Computed values

In2PBi (R3m), -2.4% uniaxial strain along [11-20] by PBEsol → near-Fermi-level density of states (DOS, window half-width ≈ 0.2 eV) 0.168 states/eV per atom, average Fermi velocity 4.157 10⁵ m/s, strain energy per atom 2.221 meV per atom, uniaxial stress (+ tensile, − compressive) -0.970 GPa
spinel MgGa2O4 (Fd-3m), +4.5% biaxial strain in the (001) plane, other dimensions held by PET-MAD-S 1.6+D3(BJ) (machine-learned potential) → strain energy per atom 45.94 meV per atom, average in-plane stress (σ_xx + σ_yy)/2 (tensile > 0) 14.43 GPa
Hf5TaN6 (Amm2), +0.8% biaxial strain in the (001) plane by SevenNet-0 (machine-learned potential) → cell volume per atom 11.6 Å³ per atom
ordered MoSe1.5Te0.5 (P3m1) by HSE06@PBE → calculated band gap 1.00 eV; vs lab value: MoSe1.5Te0.5 (alloy, P63/mmc): optical gap = 1.42 eV (1 layer, photoluminescence peak)
ordered Cd0.5Zn0.5 (P-6m2) by PBEsol → cell volume per atom 17.7 Å³ per atom
B1 PbTe, +2.4% uniaxial strain along [001] by LDA → calculated min. direct gap 0.580 eV; vs lab value: unstrained PbTe (rocksalt, Fm-3m): smallest direct gap = 0.32 eV (300 K)
YSc2N3 (P-3m1) by PW91 (remark: doubtful) → elastic tensor component C44 133.5 GPa, Poisson's ratio (Hill) 0.199, longitudinal sound speed in the polycrystalline material 8.623 km/s, S-wave velocity of the polycrystalline material 5.287 km/s, Debye temperature (elastic) 747.0 K
ordered YSc0.5Al0.5N2 (I4/mmm) by mBJ → calculated band gap 1.41 eV
CsVI3 (P6_3/mmc), spins alternating (10-10) planes by PBEsol → cell volume per atom 37.4 Å³ per atom; vs lab value: CsVI3 (P63/mmc): volume = 38.72 Å³/atom (diffraction)
zinc-blende AlP (F-43m) by GW (G0W0@PBE) → calculated min. direct gap 4.141 eV; vs lab value: smallest direct gap = 3.6 eV (298 K)
CSi5 (P-6m2), -0.5% biaxial strain in the (0001) plane by r2SCAN → near-Fermi-level density of states (DOS, window half-width ≈ 0.4 eV) 0.109 states/eV per atom, strain energy per atom 0.671 meV per atom, average in-plane stress (σ_xx + σ_yy)/2 (tensile > 0) -1.192 GPa
ordered AgMg0.5Hg0.5AsS3 (P1), +0.75% uniaxial strain along [100] by PET-MAD-S 1.6 (machine-learned potential) → cell volume per atom 22.6 Å³ per atom
Au2PbSnO4 (P-3m1) by PW91 (remark: doubtful: it includes the strain energy of another functional's geometry) → formation energy per atom -0.67 eV atom⁻¹
YSc4N5 (C2/m), -3% biaxial strain in the (010) plane by PET-OMAD-S (machine-learned potential) → strain energy per atom 30.45 meV per atom, average in-plane stress (σ_xx + σ_yy)/2 (tensile > 0) -14.37 GPa
Pt3SSe3Te2 (P3m1), +0.5% biaxial strain in the (0001) plane by PBE+D3(BJ) → cell volume per atom 20.8 Å³ per atom
In3Te4 (R-3m), +2.4% biaxial strain in the (0001) plane by r²SCAN+rVV10 → calculated band gap 0.00 eV
Y2Sc2GaN5 (R3m) by PBEsol → electron effective mass 0.27 m_0
ordered Sr0.5Ca0.5O (P-6m2) by PBEsol → cell length a 3.405 Å, lattice constant c 5.974 Å, density ρ 4.421 g/cm³, mean nearest-neighbour distance 2.450 Å, shortest Ca nearest-neighbor distance 2.430 Å
FeCoPtNi (Pmmm), +1.5% uniaxial strain along [010], other dimensions held by PBEsol → magnetic moment per atom 1.41 Bohr magnetons per atom; vs lab value: unstrained FeCoPtNi (alloy, Fm-3m): saturation moment per atom = 1.452 μB (50 K, isothermal magnetization)
ZnSiN2 (R-3m) by GW (G0W0@PBE) → calculated band gap 3.20 eV
KHgSb (P6_3/mmc) by PBE → cell length a 4.899 Å, density ρ 5.495 g/cm³, mean nearest-neighbour distance 3.173 Å; vs lab value: a = 4.78, c = 10.22 Å (powder diffraction)
In2GeSiO7 (Cm) by PBEsol → cell volume per atom 12.4 Å³ per atom
zinc-blende CdTe (F-43m) by rSCAN → electron effective mass 0.09 m_0; vs lab value: electron mass = 0.1 m_e (zincblende)
MgSnGe2Sb4 (Cm) by r2SCAN → average distance from the Sb site to its first coordination shell 2.907 Å